First-principles data

Crystal  Space group  Case  lab value  Functional  Remark  Result
Si3GeSn2  Imm2  -  -  GFN1-xTB (tight binding)  -  atomic volume 25.5 A^3/atom
tetragonal InScN2  P4/mmm  -  -  DFT-PBEsol  -  me* 0.11 mₑ
CoSe  P63/mmc  -  -  DFT-PBE  -  softest optical mode frequency at q = 0 (negative if unstable) 90.26 cm^-1
trigonal Pr2CN2O2  P-3m1  -  -  DFT-PBE  -  calculated VBM–CBM gap 0.00 eV
2H-SnS2  P-3m1  biaxially strained by -2.4% in the (0001) plane, cell otherwise fixed  -  r2SCAN+D3(BJ)  -  energy difference ΔE with respect to the unstrained lattice 15.50 meV per atom; average of the two in-plane principal stresses (tension taken as positive) -4.628 GPa
TiS3  P21/m  -  volume 18.12 Å³/atom (293 K, diffraction)  PET-MAD-S 1.6+D3(BJ) (machine-learned potential)  -  atomic volume 18.4 A^3/atom
TiRuTe  F-43m  +3% biaxial strain in the (111) plane  -  DFT-PBEsol  -  calculated direct band gap 0.872 eV
trigonal AuBNBr  P3m1  at the lattice parameters of AuBNCl  -  DFT (r2SCAN)  doubtful  electronic DOS in a window of about ±0.2 eV centered on the Fermi energy 0.212 states/eV per atom